First-principles data

huanzalaite (MgWO4), (001) facet, 4.9 Å film by LAK -> calculated smallest direct gap 5.011 eV; vs experiment: MgWO4 (P2/c): optical gap = 4.17 eV (at an unstated temperature, by ultraviolet–visible spectroscopy, on a sample made by solid-state reaction)
orthorhombic PbBiO2Cl(110) surface (Cmcm), 5.1 Å film by LAK -> electron affinity 2.2 eV
monoclinic La3Pt4Ga4 (C2/m) by r2SCAN -> lattice constant a 8.490 Å, lattice constant b 14.45 Å, lattice constant c 4.231 Å
tetragonal Ba2OTe (P4/nmm), Sb(Te) defect, 25% Sb by HSE06 (remark: doubtful: the cells may be in different spin or electronic states, so their differences needn't come from the stated change) -> calculated widest gap near the Fermi level 1.523 eV, calculated gap between filled and empty levels 0.000 eV, largest spin moment on one atom 0.510 μB; vs experiment: undoped Ba2OTe (P4/nmm): optical gap = 3.0 eV (approximate value)